First-principles data

formula, symmetry, theory, volume per atom [Å3/atom], lab value
LiNiFeO4, Imma, r2SCAN, 9, -
Pb2Mn3(HPO4)2(PO4)2, P21/c, r2SCAN, 12, "volume 12.29 Å³/atom (296 K, diffraction)"